DFT results

When cubic SrSnO3 in Pm-3m (at 7.5 GPa) is calculated with DFT-PBEsol, the electron effective mass is 0.20 mₑ.

We ran DFT-PBEsol on Be$_2$RuPt in P4/mmm, #123 (2 GPa) (remark: without LO-TO splitting) and found that its top zone-centre optical mode is 510 cm⁻¹.

When InCrBr$_3$ in P2$_1$/c, #14 ((001)-plane biaxial strain: -1.5%, cell clamped out of plane) is calculated with rev-vdW-DF2, the net magnetic moment μ is 0.80 μ_B/atom.

We ran rev-vdW-DF2 on PbSiPSb in R3m, #160 and found that its volume per atom is 32.1 Å3/atom.

We ran AM05 on LiBiF6 in R-3 and found that its calculated E$_g$^dir is 2.232 eV.

We ran DFT (LDA) on Ag$_2$SnWO$_6$ in R$\bar{3}$, #148 (remark: doubtful: it includes the strain energy of another functional's geometry) and found that its ΔE$_f$ is -1.56 eV/atom.

We ran DFT-HSE06 on Sc$_3$InGa$_2$N$_6$ in C2/c, #15 (remark: doubtful: it includes the strain energy of another functional's geometry) and found that its ΔE relative to the C2 configuration is -6.927 meV per atom.

When K$_2$S$_3$ (dipotassium trisulfide) in Cmc2$_1$, #36 is calculated with GLLB-SC, the electron effective mass is 0.61 mₑ.

We ran DFT (LDA) on tetragonal perovskite barium metatitanate (remark: without LO-TO splitting) and found that its top zone-centre optical mode is 506 cm⁻¹. When it is measured, the highest zone-centre phonon is 515 cm⁻¹ (single crystal, Raman).

When Hg2SeTe in P3m1 is calculated with PET-OMat-S (machine-learned potential), the lowest zone-centre optic mode frequency (negative when imaginary) is 21.45 cm⁻¹.

We ran HSE06@PBE on wurtzite MgSe in P63mc and found that its calculated band gap is 3.56 eV. Measurements on MgSe (zinc blende, F-43m) find a band gap of 4.05 eV (300 K).

When SnGe6Si in Cm (-3% biaxial strain in the (001) plane) is calculated with DFT-PBEsol, the volume per atom is 23.0 Å3/atom.

We ran DFT-PBE on ordered Mg$_{0.5}$Cd$_{0.5}$Se in R3m, #160 ((10$\bar{1}$0)-plane biaxial strain: +1%, cell clamped out of plane) (remark: doubtful) and found that its mean electronic dielectric constant ε$_∞$ is 5.957 and its direction-averaged n(0) is 2.441.

When a sheet of Cr3CoS4Br4 (+1.2% uniaxial strain along a shortest lattice vector) is calculated with PET-OMat-S (machine-learned potential), the E$_{strain}$ is 1.143 meV per atom and the uniaxial membrane stress (negative in compression) is 1.081 N/m.

We ran DFT-PBE on InAlAsSb in Pmm2 and found that its incompressibility is 48 GPa.

When RbTi2CP in P4mm is calculated with DFT-PBEsol, the ΔE$_f$ is -0.43 eV/atom.